Computed values

Crystal & Space group & Case & measured & Functional & Remark & Result \\
\hline
alpha-aluminum fluoride & - & - & bulk modulus 53.06 GPa (powder, 295 K, diamond-anvil X-ray diffraction) & DFT-r2SCAN & - & bulk elastic modulus 47 GPa \\
rutile SnO2 & P42/mnm & (110) surface & - & the study of adsorption in HSE06 (starting from r²SCAN+rVV10's structures) & - & E_ads of CO (HSE06) -0.44 eV \\
monoclinic Zr₂₅Te₄₈ (001) surface & P2/m & - & - & DFT-r2SCAN & - & F adsorption energy (r2SCAN) -2.54 eV \\
double perovskite strontium aluminum tantalate (210) surface & Fm3̄m & - & - & DFT-r2SCAN & - & γ_surf 1.58 J/m2 \\
cubic Cd₃₀SnSe₂₄S₈ & P4̄3m & silver in an interstitial position (Agᵢ) & - & r²SCAN+rVV10 & - & lattice volume expansion due to a single silver interstitial 19.1 Å³; Ag-induced change in net cell magnetic moment (one atom added) 0.93 μ_B \\
tetragonal La₅CTe₄ & I4/m & - & - & r²SCAN+rVV10 & - & theoretical electronic band gap 0.00 eV \\
LuHf2Ta4N8 & Cmcm & - & - & DFT-r2SCAN & - & crystal density 13.11 g/cc; formation energy with respect to competing phases 21 meV atom⁻¹; cohesive energy of the solid 7.42 eV atom⁻¹; DOS(EF) 0.19 per eV per atom \\
orthorhombic ZnBeTe₂ & Pna2₁ & - & - & DFT-r2SCAN & - & theoretical electronic band gap 2.36 eV \\
orthorhombic Cr₂MnC₂ & Cmcm & - & - & DFT-r2SCAN & - & bulk elastic modulus 221 GPa \\
orthorhombic PbF₃ & Pmn2₁ & - & - & r²SCAN with spin-orbit coupling & - & overall proportion of CBM spin polarization along one axis from r2SCAN 64 %; r2SCAN VBM valley splitting 0.000 meV \\
tetragonal GdBe₂Ge₂ (105) surface & I4/mmm & - & - & DFT-r2SCAN & - & vacuum work function 3.82 eV \\
rhombohedral zinc metaborate & R3̄ & - & - & DFT-HSE06 & - & theoretical electronic band gap 6.97 eV \\
Cs3Ga6Ge7As4 & F-43m & - & - & r²SCAN+rVV10 & - & magnetization M 0.00 μ_B/atom \\
Ac3O3(BO3) & Cmc21 & - & - & DFT-r2SCAN & - & V/N 16.7 Å³/atom \\
Cd2HfO4 & Pbam & - & - & DFT-HSE06 & - & theoretical minimum vertical gap between the valence and conduction bands 2.93 eV; theoretical electronic band gap Eg with SOC included 2.93 eV; crystal density 8.50 g/cc; formation energy with respect to competing phases 33 meV atom⁻¹ \\
monoclinic lanthanum phosphate (110) surface & P2₁/c & against: GaN & - & DFT-r2SCAN & - & E_vac − E_VBM (semilocal DFT) 7.45 eV; semilocal EA 2.06 eV \\
hexagonal lutetium oxyselenide & P6₃/mmc & - & - & r²SCAN+rVV10 & - & magnetization M 0.00 μ_B/atom \\
trigonal Re₃CO & P3̄m1 & - & - & DFT-r2SCAN & - & crystal density 16.37 g/cc; formation energy with respect to competing phases 11 meV atom⁻¹; cohesive energy of the solid 7.15 eV atom⁻¹; DOS(EF) 0.11 per eV per atom \\
rhombohedral Al₂SiS₂ & R3m & - & - & r²SCAN+D4 & - & V/N 21.7 Å³/atom \\
orthorhombic NaNi₂AlO₆ (100) surface & Pnma & no spin & - & r²SCAN+U+rVV10 & - & VBM depth below vacuum 5.53 eV \\
trigonal Rb₂Mg₇Mo₁₂O₃₂ & P3̄m1 & - & - & DFT-HSE06 & - & theoretical electronic band gap 2.71 eV \\
monoclinic Li₂Al₂VO₅ & C2/m & - & - & r²SCAN+U & - & shear elastic modulus 118 GPa; Young's modulus (Y) 285 GPa \\
Zn2Pd2W3MoS16 & Cmm2 & - & - & G0W0 from r²SCAN (with r²SCAN's spin-orbit coupling added) & - & theoretical spin-orbit-corrected G0W0 minimum direct gap 2.41 eV; theoretical G₀W₀+SOC gap difference Eg(direct) − Eg(fundamental) 0.18 eV \\
tetragonal V₂Re & I4/mmm & - & - & DFT-r2SCAN & - & crystal density 11.77 g/cc; formation energy with respect to competing phases -10 meV atom⁻¹; cohesive energy of the solid 6.02 eV atom⁻¹; DOS(EF) 0.44 per eV per atom \\
rhombohedral Co₅Ga₂As₂ & R3̄m & - & - & DFT-r2SCAN & - & magnetization M 0.82 μ_B/atom \\
triclinic Cs₇In₇Al₂S₁₆ & P1 & - & - & r²SCAN+rVV10 & - & V/N 30.2 Å³/atom \\
TiV2Au2C2 & R-3m & (0001) surface & - & DFT-r2SCAN & on (0001), O next to Au, H to Au and V & DFT-r2SCAN energy of side-by-side H₂O dissociation products 1.20 eV \\
trigonal Hf₃C₂N & P3̄m1 & - & - & DFT-r2SCAN & - & shear elastic modulus 201 GPa; Young's modulus (Y) 479 GPa \\
TmNb3MoS8 & P63/mmc & - & - & DFT-r2SCAN & - & V/N 20.0 Å³/atom \\
tetragonal AuAlTe₂ (101) surface & I4̄2d & - & - & r²SCAN+rVV10 & may be polar & γ_surf 0.43 J/m2 \\
triclinic Sr₇LaMn₈Se₈O₄₈ & P1 & - & - & r²SCAN+U & - & formation enthalpy -1.85 eV atom⁻¹ \\
orthorhombic CuNbS₃ & Pnma & neutral copper vacancy (V_Cu), Cu-rich & - & DFT-r2SCAN & - & defect formation enthalpy ΔHf 1.68 eV \\